DFT results

As measured, PbWO4 (I41/a) has a volume of 14.91 Å³/atom (1 K, diffraction). HSE06 predicts that scheelite-type PbWO4 (I41/a, tetragonal) has a mean atomic volume of 15.3 Å3/atom.

HSE06 gives K2CaPbI6 (Fm-3m, cubic) a mean atomic volume of 49.0 Å3/atom.